GaRhS3 (space group Pnma)
functional: r²SCAN
bulk/shear modulus ratio: 1.92
longitudinal sound velocity: 4.25 km/s
speed of sound (transverse waves): 2.36 km/s
mean sound speed: 2.62 km/s
Θ_D: 284 K
amorphous limit of the lattice thermal conductivity: 0.66 W/m-K

Sr2Cr3As2O2 (space group I4/mmm)
functional: r²SCAN
remark: metallic, and in good metals electrons carry most of the heat
bulk/shear modulus ratio: 1.37
longitudinal sound velocity: 5.18 km/s
speed of sound (transverse waves): 3.15 km/s
mean sound speed: 3.48 km/s
Θ_D: 403 K
amorphous limit of the lattice thermal conductivity: 0.97 W/m-K
measured: Debye temperature = 320.3 K (tetragonal Sr2Mn3As2O2-type, ceramic, calorimetric, relaxation calorimetry)

copper indium ditelluride (space group R3m)
functional: r2SCAN+rVV10
bulk/shear modulus ratio: 2.62
longitudinal sound velocity: 3.53 km/s
speed of sound (transverse waves): 1.78 km/s
mean sound speed: 1.99 km/s
Θ_D: 191 K
amorphous limit of the lattice thermal conductivity: 0.41 W/m-K
measured: CuInTe2 (I-42d): longitudinal speed of sound = 3.516 km/s (polycrystal, 295 K, ultrasonic pulse-echo), transverse speed of sound = 1.853 km/s (polycrystal, 295 K, ultrasonic pulse-echo), mean speed of sound = 2.072 km/s (polycrystal, 295 K, Debye average of ultrasonic pulse-echo speeds), Debye temperature = 195.1 K (T to 0 K limit)

Sc5Ru4In (space group P4/mmm)
functional: r²SCAN
remark: metallic, and in good metals electrons carry most of the heat
bulk/shear modulus ratio: 2.24
longitudinal sound velocity: 5.28 km/s
speed of sound (transverse waves): 2.79 km/s
mean sound speed: 3.12 km/s
Θ_D: 358 K
amorphous limit of the lattice thermal conductivity: 0.90 W/m-K

Y3Mg3Rh2Ga (space group P-62m)
functional: r²SCAN
remark: metallic, and in good metals electrons carry most of the heat
bulk/shear modulus ratio: 3.10
longitudinal sound velocity: 4.51 km/s
speed of sound (transverse waves): 2.14 km/s
mean sound speed: 2.41 km/s
Θ_D: 259 K
amorphous limit of the lattice thermal conductivity: 0.64 W/m-K

Co2Pt9Cu (space group P4/mmm)
functional: r²SCAN
remark: metallic, and in good metals electrons carry most of the heat
bulk/shear modulus ratio: 2.69
longitudinal sound velocity: 4.43 km/s
speed of sound (transverse waves): 2.21 km/s
mean sound speed: 2.48 km/s
Θ_D: 303 K
amorphous limit of the lattice thermal conductivity: 0.83 W/m-K

Sr4Pd3P (space group Pmm2)
functional: r²SCAN
remark: metallic, and in good metals electrons carry most of the heat
bulk/shear modulus ratio: 1.85
longitudinal sound velocity: 3.62 km/s
speed of sound (transverse waves): 2.03 km/s
mean sound speed: 2.26 km/s
Θ_D: 223 K
amorphous limit of the lattice thermal conductivity: 0.47 W/m-K

Ta3MnFe8 (space group R3m)
functional: r²SCAN
remark: metallic, and in good metals electrons carry most of the heat
bulk/shear modulus ratio: 1.68
longitudinal sound velocity: 5.55 km/s
speed of sound (transverse waves): 3.20 km/s
mean sound speed: 3.55 km/s
Θ_D: 448 K
amorphous limit of the lattice thermal conductivity: 1.2 W/m-K